| Formula | Symmetry | experiment | Method | Volume per atom [Å3/atom] |
|---|---|---|---|---|
| Co3B7O13Br | F222, no. 22 | Co3B7O13Br (Pca21): volume 9.26 Å³/atom (diffraction) | r²SCAN+U | 9.2 |
| Ba3V2N4 | Imma | - | r2SCAN | 20.6 |
| TaNb6Al | Pm-3, no. 200 | - | r2SCAN | 17.9 |
| K2NaIBr6 | P-1 | - | r²SCAN+rVV10 | 32.5 |
| MnCoNiZn | F-43m | - | r2SCAN | 11.7 |
| YScPdZn | F-43m | - | r2SCAN | 20.1 |
| BaMgBiSb | I4/mmm | - | r²SCAN+rVV10 | 33.1 |
| MgPd5P2 | Immm, no. 71 | - | r2SCAN | 15.8 |
| Fr2PaAt6 | Fm-3m, no. 225 | - | r²SCAN+rVV10 | 50.4 |
| YTe2Se | Cmcm, no. 63 | - | r²SCAN+rVV10 | 27.8 |
| K3ScIn2O6 | C2/m, no. 12 | - | r2SCAN | 14.2 |
| Li4DyEr3S8 | R-3m | - | r2SCAN | 20.0 |
| Ag3InF6 | R-3c, no. 167 | - | r2SCAN | 15.7 |
| ScNbAl2 | P4/mmm, no. 123 | - | r2SCAN | 17.7 |
| Mn4O7F | P1, no. 1 | - | r²SCAN+U | 9.6 |
| K2BaSbF | P4/mmm, no. 123 | - | r²SCAN+rVV10 | 29.8 |